Simulation summary

We ran SCAN+rVV10 on D022 VPt3 (I4/mmm, #139) and found that its magnetic moment is 0.25 μB/atom. Measurements on VPt3 (I4/mmm) find a saturation moment per atom of 0.025 μB (4.2 K, high-field magnetization to 150 kOe).

When Sb_{Mn} in trigonal CsLaMnCl6 (cesium lanthanum manganese chloride) (P312, #149) (1/6 substitution) is calculated with DFT-r2SCAN, the mean distance from the doped site to its 6 nearest neighbours is 2.852 Å and the change in volume per atom is -3.086 %.

When rhombohedral Ti3VTe8 (titanium vanadium telluride) (R-3m, #166) is calculated with rVV10, the density of states within about 0.4 eV of the Fermi level is 0.630 states/eV per atom, the spin polarisation near the Fermi level is 24.26 % and the largest spin moment on one atom is 1.434 μB.

When the (10-11) surface of NiCu8Ga6 (R-3) (11.0 Å film) is calculated with DFT-r2SCAN, the work function is 4.61 eV.

When monoclinic Pb2SeO4F2 (1 1 0) (C2/c, #15) (thickness t = 8.7 Å) is calculated with r2SCAN+rVV10, the electron affinity is 2.24 eV.

We ran DFT-r2SCAN on rhombohedral Ba2SrAg intermetallic (R3m, #160) and found that its density of states within about 0.2 eV of the Fermi level is 1.212 states/eV per atom and its mean Fermi velocity is 2.227 10⁵ m/s.

When a neutral S vacancy in FeCo2S4 (I41/amd) (28-atom cell, from the pure elements) is calculated with DFT-PBEsol (remark: doubtful: the cell isn't fully relaxed), the formation energy is 3.22 eV.

We ran r2SCAN+SOC on hexagonal YCuSi (yttrium copper silicide) (P63/mmc, #194) and found that its density of states within about 0.4 eV of the Fermi level is 0.415 states/eV per atom.

We ran DFT-HSE06 on monoclinic SrAsH (P21/m, #11) and found that its formation energy is -0.81 eV/atom.

We ran DFT-HSE06 on V_{Y}^{0} in trigonal Y3NiIn3Si2 (yttrium nickel indium silicide) (P31m, #157) (27-atom supercell, referenced to the pure elements) (remark: doubtful: it includes the strain energy of another functional's geometry) and found that its formation energy is 2.89 eV.

We ran DFT-PBEsol on the (1 0 1) surface of tetragonal Au5Sn4 intermetallic (I4/m, #87) (thickness t = 11.3 Å) (remark: doubtful) and found that its density of states within about 0.2 eV of the Fermi level is 0.353 states/eV per atom.

When orthorhombic Ag2H2F5 (0 1 0) (Immm, #71) (thickness t = 4.8 Å) is calculated with DFT-r2SCAN, the surface energy is 0.17 J/m2.

When Sb_{Sn} (next to 6 Te) in trigonal ZrSnS2Te2 (P3m1, #156) (1/8 substitution) is calculated with rVV10, the density of states within about 0.4 eV of the Fermi level is 0.447 states/eV per atom.

When orthorhombic Pd4Ni2Ge2Si (0 1 0) (Amm2, #38) (thickness t = 10.9 Å) is calculated with HISS, the work function is 4.63 eV.

When monoclinic MgCrP2O7 (C2, #5) is calculated with B3LYP, the computed widest gap near the Fermi level is 4.181 eV, the computed gap between filled and empty levels is 4.181 eV and the largest spin moment on one atom is 3.392 μB.

When a neutral S interstitial in Cd6S5Se (R3) (24-atom cell, from the pure elements) is calculated with DFT-PBEsol, the formation energy is 1.33 eV.

When the (110) surface of FePt4Ni4 (I4/mmm) (11.1 Å film) is calculated with DFT-HSE06 (remark: doubtful: it includes the strain energy of another functional's geometry), the surface energy is 1.66 J/m2.

When V_{Au}^{0} (site 4 of 4) in trigonal Au4In3Sb3 (gold indium antimonide) (P3m1, #156) (30-atom host supercell) is calculated with r2SCAN-L, the density of states within about 0.4 eV of the Fermi level is 0.382 states/eV per atom.

When Mo substituting for Mn in Y2MnPt3Si4 (P-4m2) (1 in 4) is calculated with r2SCAN+rVV10 (remark: doubtful: it includes the strain energy of another functional's geometry), the substitution energy is -2.39 eV.

When the (10-11) surface of Zr10Ga6N (P-31m) (8.7 Å film) is calculated with DFT-r2SCAN, the computed band gap is 0.00 eV.

We ran DFT-HSE06 on a neutral As vacancy (site 2 of 4) in Ga6Al2As7Sb (Pmm2) (32-atom cell) and found that its computed widest gap near the Fermi level is 0.609 eV and its computed gap between filled and empty levels is 0.000 eV.

When triclinic CuAg3Zn2Sn2S8 (P1, #1) is calculated with DFT-r2SCAN, the mean distance from Ag to its 4 nearest neighbours is 2.548 Å.

We ran mBEEF on V_{Sn}^{0} (next to 6 Se) in triclinic Ti2Sn2SSe7 (P1, #1) (36-atom supercell, referenced to the pure elements) (remark: doubtful: it includes the strain energy of another functional's geometry) and found that its formation energy is 1.88 eV.

We ran DFT-r2SCAN on tetragonal Mg4Sc5Rh intermetallic (P4/mmm, #123) and found that its formation energy is -0.25 eV/atom.